DFT results

Calculations on Li8PtO6 in R-3 (at 5 GPa) with DFT (PBEsol) yield a calculated minimum direct band gap of 2.295 eV.
Calculations on CdCu2 in I4/mmm with AM05 yield a DOS within ~0.2 eV of EF of 0.290 states/eV per atom and an avg. Fermi velocity vF of 10.95 10⁵ m/s.
With DFT (PBEsol), we obtain for SrAl2ZrO6 (strontium aluminum zirconium oxide) in R32 (under 16 GPa) (remark: doubtful) an orientationally averaged effective hole mass (harmonic average) of 1.044 m_0.
Calculations on In2AuAlSb4 in P-4m2 with MACE-MPA-0 (machine-learned potential) (remark: without LO-TO splitting) yield an ω_max(Γ) of 274 cm⁻¹.
Calculations on HfTaTi2O8 (hafnium tantalum titanium oxide) in Pmmm with vdW-DF-cx (remark: doubtful: the cells may be in different spin or electronic states, so their differences needn't come from the stated change) yield a DOS within ~0.4 eV of EF of 0.447 states/eV per atom.
With PW91, we obtain for NbSn3S8 (niobium tin sulfide) in R-3m (remark: doubtful) a DOS within ~0.4 eV of EF of 0.306 states/eV per atom.
With HSE06@PBE, we obtain for a sheet of LiBiCl4 (+1.5% biaxial strain in its plane) a calculated band gap of 3.76 eV.
Calculations on ordered Ta0.5Nb0.5N in P-6m2 (-1.2% (0001) biaxial strain) with DFT (PBE) yield a calculated band gap of 0.00 eV.
With DFT-LDA, we obtain for a two-dimensional crystal of GeBi2Te4 (in-plane εxx = εyy = +6%) a strain energy per atom of 50.33 meV atom⁻¹ and an average in-plane stress (tensile positive) of 5.205 N/m.
Calculations on MgCd4ZnS6 (magnesium cadmium zinc sulfide) in P3m1 (-2.4% (10-10) biaxial strain) with GLLB-SC yield an orientationally averaged effective hole mass (harmonic average) of 0.591 m_0.
Calculations on YN in P63/mmc (started as wurtzite) with DFT (PBE) yield a formation enthalpy of -1.64 eV atom⁻¹. Experiment gives YN (cubic, Fm-3m) a formation enthalpy of -299.2 kJ/mol (298 K).
With DFT (PBE), we obtain for BaGa2As2 in P21/c an atomic volume of 26.9 A^3/atom. In the lab, BaGa2As2 (P21/c) shows a volume of 25.62 Å³/atom (200 K, diffraction).